DFT results

At the vdW-DF-cx level, Sr2SnS3F2 in No. 62 shows a lattice constant a of 5.905 Å, a lattice constant b of 18.868 Å and a lattice constant c of 5.891 Å. Experimentally, it has a = 5.936, b = 18.842, c = 5.949 Å (diffraction, on the paper's own axes).
At the LDA level, Li2In2GeS6 in Cc shows a lattice constant a of 12.000 Å, a lattice constant b of 6.955 Å, a lattice constant c of 11.978 Å and a cell angle β of 110.66 degrees. Measurements on it find a = 12.165, b = 7.084, c = 12.131 Å (single crystal, 296 K, single-crystal diffraction, on the paper's own axes).
According to PBE, CuCd(SeO3)2 in No. 14 has a calculated band gap of 1.0 eV.
According to B3LYP, P2Se5 in P21/c (remark: it relaxed far from the starting structure) has a lattice constant a of 9.764 Å, a lattice constant b of 37.449 Å, a lattice constant c of 8.264 Å and a cell angle β of 131.23 degrees.
According to HSE06+D3, MnSiO3 clinopyroxene (remark: D3 may have made this false) has a lattice constant a of 9.565 Å, a lattice constant b of 9.127 Å, a lattice constant c of 5.248 Å and a cell angle β of 103.35 degrees.
According to revPBE+D3, chalcopyrite CuAlS2 has a calculated least direct gap of 2.01 eV. Experimentally, it has a band gap of 3.49 eV (chalcopyrite, 300 K, direct, electroreflectance).
According to LDA, Y2C electride has a lattice constant a of 3.524 Å and a lattice constant c of 18.119 Å. As measured, it has a = 3.625, c = 17.964 Å (diffraction).
According to r²SCAN+D4, half-Heusler HfCoSb in F-43m has a bulk modulus of 156 GPa.
According to SCAN, Li2PbGeS4 in No. 121 has a volume of 21 Å³ per atom.
According to optB88-vdW, Cr2SiO4 in No. 70 has a spin moment of Cr of 2.63 μB.
According to HSE06+D3, Ba3Zr2S7 in P42/mnm has a calculated band gap of 1.5 eV. Experimentally, it has a band gap of 1.28 eV (single crystal, 295 K, photoluminescence peak).
At the r²SCAN+D4 level, Fe2Mo3O8 in P63mc shows a spin moment of Fe of 3.52 μB and a spin moment of Mo of 0.09 μB. Experiment gives it an ordered moment of 4.61 μB (hexagonal polar, for Fe, 1.7 K, neutron powder diffraction).